## tantalum selenide (Ta2Se) [P4/nmm], iridium atom occupying a tantalum lattice site (Ir_Ta) (13-fold site), 1 out of 16
vdW-DF2 results
average DOS within approximately ±0.4 eV of the Fermi level: 0.590 states/eV per atom

## intermetallic Co2Pd2Ni [I4mm], (110) surface plane, 7.4 Å thick film
DFT (PBEsol) results
magnetic moment: 0.98 μB/atom

## Al3Ga3As2Sb4 [C222]
SevenNet-l3i5 (machine-learned potential) results
Voigt–Reuss–Hill shear modulus: 15.50 GPa
E_VRH: 42.37 GPa
highest zone-center phonon frequency of the computed cell: 235.8 cm⁻¹
ν_VRH: 0.367
polycrystalline longitudinal elastic wave velocity vl: 3.595 km/s
polycrystalline transverse sound velocity: 1.649 km/s

## AgBi2O3F [P21/m], (010) surface plane, 5.3 Å thick film
DFT (r2SCAN) results
electron affinity: 3.09 eV

## intermetallic Ta4Ti2SnPb [C2]
DFT (r2SCAN) results
mean interatomic distance between titanium and its 14 nearest neighbouring atoms: 3.090 Å
mean interatomic distance between tantalum and its 14 nearest neighbouring atoms: 3.080 Å

## titanium iron nitride (Ti5FeN6) [C2/m]
DFT (LDA) results
remark: not the ground state
average DOS within approximately ±0.4 eV of the Fermi level: 0.418 states/eV per atom
spin polarization near the Fermi level: -12.34 %
maximum local spin moment: 3.260 μ_B

## CaZr5N6 [C2/m], (010) surface, 9.7 Å film
HISS results
remark: doubtful
average DOS within approximately ±0.2 eV of the Fermi level: 0.254 states/eV per atom

## Sr2GaAl7 [P-4m2]
BEEF-vdW results
average DOS within approximately ±0.4 eV of the Fermi level: 0.263 states/eV per atom

## Cd6Zn2SSe7 [P3m1], neutral cadmium self-interstitial (Cd_i), cell size N_atoms = 48
DD-r²SCANH results
computed maximum gap around the Fermi energy: 0.942 eV
computed highest occupied to lowest unoccupied eigenvalue gap: 0.804 eV

## 14H polytype of PbI2
r²SCAN+rVV10 results
formation energy from the elements: -1.01 eV per atom
experimental value: PbI2 (P-3m1): formation enthalpy = -175.5 kJ/mol (standard enthalpy quoted from a thermochemical table)

## LaAu2Zn2 [I4/mmm], (100) surface, 6.1 Å film
hybrid DFT (HSE06) results
average DOS within approximately ±0.2 eV of the Fermi level: 0.530 states/eV per atom

## HoOH [F-43m], (110) surface, 5.5 Å film
DFT (r2SCAN) results
maximum local spin moment: 3.918 μ_B

## AgAlS2 [P3m1]
hybrid DFT (HSE06) results
volume per atom: 18.3 Å3/atom
experimental value: volume = 18.14 Å³/atom (diffraction)

## cesium lead fluoride (CsPb2F5) [I4/mmm], neutral fluorine vacancy (V_F) (2-fold site), cell size N_atoms = 32
BLYP results
total spin magnetic moment of the cell: 1 μ_B
maximum local spin moment: 0.370 μ_B

## Zr2WMoS8 [Pm], neutral S vacancy (site 6 of 8), 24-atom cell, from the pure elements
HSE06+D3(BJ) results
remark: doubtful: it includes the strain energy of another functional's geometry
ΔEf: 2.67 eV

## CaZnSO [Pmm2]
MACE-MPA-0 (machine-learned potential) results
volume per atom: 17.5 Å3/atom

## Bi6O3GeS5 [Cm], large pair separation
r²SCAN+rVV10 results
remark: doubtful: the moment doesn't fit the electron count, so bands are partly filled on this k-mesh
total spin magnetic moment of the cell: 1.38 μ_B
maximum local spin moment: 0.634 μ_B

## cobalt silicide (Co3Si2) [P-3m1]
DFT (r2SCAN) results
average DOS within approximately ±0.4 eV of the Fermi level: 0.389 states/eV per atom

## intermetallic Co3Ni5 [P2/m]
hybrid DFT (HSE06) results
average DOS within approximately ±0.4 eV of the Fermi level: 0.314 states/eV per atom
spin polarization near the Fermi level: -32.28 %
maximum local spin moment: 2.105 μ_B

## Ca4BiTe2Br [I4/mmm], antimony atom occupying a tellurium lattice site (Sb_Te), 1 out of 10
DFT (LDA) results
remark: doubtful
total spin magnetic moment of the cell: 0.000 μ_B
maximum local spin moment: 0.000 μ_B

## intermetallic SrPd4Ag [F-43m], barium atom occupying a strontium lattice site (Ba_Sr), 1 out of 4
DFT (r2SCAN) results
a-axis lattice constant: 7.652 Å
mean dopant-site bond length (CN = 16): 3.248 Å
ΔV/V (per-atom volumes): 1.317 %

## Cu2Sn3, (0001) film, about 13 Å thick, with Al for the outermost Sn
MVS results
remark: doubtful
average DOS within approximately ±0.2 eV of the Fermi level: 0.438 states/eV per atom

## monoclinic CaGe2O5, carbon atom occupying a germanium lattice site (C_Ge) (6-fold site), 1 out of 8
hybrid DFT (HSE06) results
remark: doubtful: it includes the strain energy of another functional's geometry
energy of substitution: 4.46 eV

## CeCoGeH, (100) slab, t ≈ 10 Å, outermost Ce atoms replaced with Y
hybrid DFT (HSE06) results
average DOS within approximately ±0.2 eV of the Fermi level: 0.215 states/eV per atom

## calcium magnesium selenide (CaMg5Se6) [C2/m]
DFT (LDA) results
remark: doubtful: it includes the strain energy of another functional's geometry
formation energy from the elements: -1.48 eV per atom

## intermetallic Ba3Ag4Sn2 [C2/m]
DFT (r2SCAN) results
average DOS within approximately ±0.2 eV of the Fermi level: 0.525 states/eV per atom
Voigt–Reuss–Hill shear modulus: 12.04 GPa
E_VRH: 32.63 GPa
ν_VRH: 0.355
polycrystalline longitudinal elastic wave velocity vl: 2.942 km/s
polycrystalline transverse sound velocity: 1.393 km/s

## calcium tin oxide (Ca2SnO4) [Pbam], (100) surface plane, 8.6 Å thick film
DFT (r2SCAN) results
ionization potential (IP): 5.79 eV

## Mg3Al2Pb10S15 [Cm], far pair
DFT (r2SCAN) results
remark: doubtful: it includes the strain energy of another functional's geometry
binding energy Eb of the defect pair (negative for attraction): -0.105 eV

## hafnium vanadium indium carbide (HfV3In2C2) [P3m1], molybdenum atom occupying a vanadium lattice site (Mo_V) (site 3 of 3), 1 out of 12
hybrid DFT (HSE06) results
average DOS within approximately ±0.4 eV of the Fermi level: 0.441 states/eV per atom

## Sn4PSe3 [I4/mmm], (100) surface plane, 14.5 Å thick film
hybrid DFT (HSE06) results
computed electronic band gap: 0.00 eV

## intermetallic TaPd2, (001) slab, t ≈ 12 Å, outermost Pd atoms replaced with Ag
DFT (PBEsol) results
average DOS within approximately ±0.2 eV of the Fermi level: 1.073 states/eV per atom

## lanthanum gold zinc silicide (La2AuZnSi2) [P-6m2]
OFR2 results
average DOS within approximately ±0.2 eV of the Fermi level: 0.795 states/eV per atom